{"formula": "fluorite-type CoSi2", "sg": "Fm-3m", "case": "(111) surface, 12.3 Å film", "xc": "GGA-PBE", "electron work function [eV]": 5.00, "measured": "CoSi2 (Fm-3m): work function 4.4 eV (approximate mid-value of reported values)"}
{"formula": "magnesium silicon nitride(10-10) surface", "sg": "R-3m", "case": "4.1 Å film", "xc": "GGA-PBEsol", "electron work function [eV]": 3.52}
{"formula": "Heusler LiAg2Sn(110) surface", "case": "9.3 Å film", "xc": "PBE+D2", "electron work function [eV]": 4.08}
{"formula": "TiNbRu2(110) surface", "sg": "P4/mmm", "case": "6.5 Å film", "xc": "GGA-PBEsol", "electron work function [eV]": 4.61}
{"formula": "C", "sg": "R-3m", "case": "sheet, 2 layers", "xc": "r2SCAN meta-GGA", "remark": "doubtful", "electron work function [eV]": 4.29, "measured": "C (graphene, P63/mmc): work function 4.6 eV (monolayer)"}
{"formula": "TiMoN2(11-20) surface", "sg": "P-6m2", "case": "5.7 Å film", "xc": "GGA-PBEsol", "electron work function [eV]": 4.06}
{"formula": "AgCd", "sg": "Pm-3m", "case": "(110) surface, 4.7 Å film", "xc": "GGA-PBEsol", "electron work function [eV]": 4.23}
{"formula": "tungsten dinitride(11-20) surface", "sg": "P6_3/mmc", "case": "8.8 Å film", "xc": "RPBE", "electron work function [eV]": 3.71}
{"formula": "Ta3SeS5", "case": "sheet", "xc": "GGA-PBE", "remark": "doubtful", "electron work function [eV]": 5.75}
{"formula": "IrO2", "sg": "Pa-3", "case": "(110) surface, 6.9 Å film", "xc": "vdW-DF2", "electron work function [eV]": 5.25}
{"formula": "Hf2TiCN2", "sg": "P3m1", "case": "(11-20) surface, 4.7 Å film", "xc": "GGA-PBEsol", "electron work function [eV]": 3.41}
{"formula": "Pb2SeTe(11-20) surface", "sg": "R-3m", "case": "6.6 Å film", "xc": "DFT-LDA", "electron work function [eV]": 4.67}
{"formula": "TaRhTe4", "sg": "Pmn21", "case": "sheet, 2 layers", "xc": "GGA-PBE", "electron work function [eV]": 4.39}
{"formula": "NbP", "sg": "I41md", "case": "(110) surface, 5.9 Å film", "xc": "GGA-PBEsol", "electron work function [eV]": 3.87}
{"formula": "Ta2NbC3(100) surface", "sg": "C2/m", "case": "20.0 Å film", "xc": "GGA-PBE", "electron work function [eV]": 3.40}
{"formula": "TiMoC(11-20) surface", "sg": "P3m1", "case": "7.5 Å film", "xc": "RPBE", "electron work function [eV]": 3.38}
{"formula": "TiNbGe4(110) surface", "sg": "F222", "case": "6.5 Å film", "xc": "GGA-PBEsol", "electron work function [eV]": 4.44}
{"formula": "Ag", "sg": "Fm-3m", "case": "(001) surface, 4.0 Å film", "xc": "GGA-PBEsol", "electron work function [eV]": 4.60, "measured": "work function 4.64 eV (fcc, single crystal, (001) face)"}
{"formula": "YSc(11-20) surface", "sg": "P-6m2", "case": "3.4 Å film", "xc": "GGA-PBE", "electron work function [eV]": 1.94}
{"formula": "B31 nickel monosilicide(100) surface", "case": "7.6 Å film", "xc": "GGA-PBEsol", "electron work function [eV]": 4.86, "measured": "NiSi (Pnma): work function 4.84 eV (approximate value)"}
{"formula": "RuNiSi2(100) surface", "sg": "Pmn2_1", "case": "9.0 Å film", "xc": "rVV10", "electron work function [eV]": 4.86}
{"formula": "Ru2CoNi", "sg": "Pmmm", "case": "(110) surface, 4.2 Å film", "xc": "GGA-PBE", "electron work function [eV]": 5.10}
{"formula": "vanadium aluminium carbide MAX phase(10-10) surface", "case": "10.0 Å film", "xc": "GGA-PBEsol", "electron work function [eV]": 3.91}
{"formula": "SrCuNiAs2", "sg": "I-4m2", "case": "(100) surface, 4.1 Å film", "xc": "GGA-PBE", "electron work function [eV]": 3.61}
{"formula": "WReMoS6", "case": "sheet", "xc": "GGA-PBEsol", "electron work function [eV]": 4.03}
{"formula": "MnP-type palladium monogermanide(100) surface", "sg": "Pnma", "case": "11.4 Å film", "xc": "GGA-PBEsol", "electron work function [eV]": 4.70}
{"formula": "Ge2SSe", "case": "Al substituting for Ge (next to 2 S and 1 Se) in a sheet, 6.25% Al", "xc": "GGA-PBE", "remark": "doubtful", "electron work function [eV]": 3.97}
{"formula": "PtCu", "sg": "R-3m", "case": "(10-11) surface, 9.2 Å film", "xc": "r2SCAN meta-GGA", "electron work function [eV]": 5.21}
{"formula": "Ba2Ni5Ge4", "sg": "C2/m", "case": "(100) surface, 10.8 Å film", "xc": "WC", "electron work function [eV]": 2.51}
{"formula": "PtSeTe", "sg": "P-3m1", "case": "(10-10) surface, 10.2 Å film", "xc": "r2SCAN meta-GGA", "electron work function [eV]": 5.10}
{"formula": "L12 Ni3Fe", "sg": "Pm-3m", "case": "(111) surface, 4.0 Å film", "xc": "GGA-PBEsol", "electron work function [eV]": 5.12}
{"formula": "AgCu2Sn(11-20) surface", "sg": "P-6m2", "case": "4.1 Å film", "xc": "rev-vdW-DF2", "remark": "doubtful", "electron work function [eV]": 4.52}